Computed values

Cd$_3$Se$_2$Te (space group P31m), Cd-site Ga (Ga$_\text{Cd}$) (next to 4 Se), 1 of 18 replaced by HSE06 → calculated max. energy gap near E$_F$ 0.954 eV, calculated E$_{LUMO}$ − E$_{HOMO}$ 0.000 eV
ordered Cd$_{0.5}$Hg$_{0.5}$S$_{0.5}$Se$_{0.5}$ (space group Pmn2$_1$), neutral S vacancy defect (Vac$_\text{S}$), 32-site supercell by PBEsol → calculated max. energy gap near E$_F$ 0.790 eV, calculated E$_{LUMO}$ − E$_{HOMO}$ 0.790 eV
B3 zinc(II) oxide, O-site As (As$_\text{O}$), 1 of 16 replaced by HSE06 (remark: doubtful) → calculated max. energy gap near E$_F$ 0.931 eV; vs measured: undoped ZnO (zinc blende, F-43m): band gap = 3.27 eV
zircon scandium vanadate, vanadium-site Fe (Fe$_\text{V}$), doped with 12.5% iron by HSE06 → calculated max. energy gap near E$_F$ 2.645 eV, calculated E$_{LUMO}$ − E$_{HOMO}$ 2.645 eV, M$_{tot}$ per cell 3 Bohr magnetons, largest on-site spin moment 2.309 Bohr magnetons; vs measured: undoped ScVO4 (I41/amd): optical gap = 3.49 eV (77 K, lowest band of the luminescence excitation spectrum)
tellurium disulfide (TeS$_2$) (space group C2), S-site Se (Se$_\text{S}$), 1 of 16 replaced by r²SCAN+rVV10 → calculated max. energy gap near E$_F$ 1.315 eV, calculated E$_{LUMO}$ − E$_{HOMO}$ 1.315 eV
In$_2$MnZnF$_6$ (space group Fm$\bar{3}$m) by HISS → calculated max. energy gap near E$_F$ 4.085 eV, calculated E$_{LUMO}$ − E$_{HOMO}$ 4.085 eV, largest on-site spin moment 4.498 Bohr magnetons
orthorhombic InS (space group Pnnm), Re substituting for In, 1 in 16 by revM06 (remark: doubtful: the k-points may have missed a band edge, or a crossing of bands) → calculated max. energy gap near E$_F$ 2.284 eV, calculated E$_{LUMO}$ − E$_{HOMO}$ 2.284 eV; vs measured: undoped InS (orthorhombic, Pnnm): band gap = 1.9 eV
hafnium trisulfide (HfS$_3$) (space group P2$_1$/m), Hf-site Bi (Bi$_\text{Hf}$), 1 of 8 replaced by DD-r²SCANH → calculated max. energy gap near E$_F$ 1.379 eV, M$_{tot}$ per cell 0.999 Bohr magnetons, largest on-site spin moment 0.153 Bohr magnetons; vs measured: undoped HfS3 (ZrSe3 type, P21/m): optical gap = 1.95 eV (diffuse reflectance spectroscopy)
cubic rubidium magnesium chloride, neutral Mg interstitial (Mg$_\text{i}$), 40-site supercell by DD-RSH-CAM → calculated max. energy gap near E$_F$ 4.844 eV, calculated E$_{LUMO}$ − E$_{HOMO}$ 2.671 eV
orthorhombic magnesium germanium nitride (space group Pna2$_1$), Ge-site Co (Co$_\text{Ge}$), 1 of 8 replaced by DD-RSH-CAM (remark: doubtful: the run may have ended in a false, metastable or unconverged electronic or spin state) → calculated max. energy gap near E$_F$ 2.985 eV, calculated E$_{LUMO}$ − E$_{HOMO}$ 1.550 eV, M$_{tot}$ per cell 3 Bohr magnetons, largest on-site spin moment 3.046 Bohr magnetons; vs measured: MgGeN2 (Pna21): band gap = 4.28 eV (film, optical transmittance)
SnGeSi (space group I-4m2), C substituting for Ge, 10% C by B1WC → calculated max. energy gap near E$_F$ 0.718 eV, calculated E$_{LUMO}$ − E$_{HOMO}$ 0.718 eV
BaMg$_2$Sb$_2$ (space group I4/mmm) by HSE12 → calculated max. energy gap near E$_F$ 1.081 eV, calculated E$_{LUMO}$ − E$_{HOMO}$ 1.081 eV
Hf3Sn2S3Se7 (space group P3m1), Sb substituting for S (site 2 of 3), 1 in 9 by HSE06+D3(BJ) (remark: doubtful) → calculated max. energy gap near E$_F$ 0.463 eV
rubidium monoxide (Rb$_2$O) (space group R$\bar{3}$m), neutral Rb vacancy defect (Vac$_\text{Rb}$) (site 2 of 2), 24-site supercell by r2SCAN → calculated max. energy gap near E$_F$ 0.359 eV, calculated E$_{LUMO}$ − E$_{HOMO}$ 0.000 eV
barium hexafluorozirconate (BaZrF$_6$) (space group Cmme) by HSE06 → calculated max. energy gap near E$_F$ 8.832 eV, calculated E$_{LUMO}$ − E$_{HOMO}$ 8.832 eV
magnesium germanium arsenide (MgGeAs$_2$) (space group I$\bar{4}$2d), Ge-site Mo (Mo$_\text{Ge}$), 1 of 8 replaced by HSE06 → calculated max. energy gap near E$_F$ 0.610 eV, calculated E$_{LUMO}$ − E$_{HOMO}$ 0.559 eV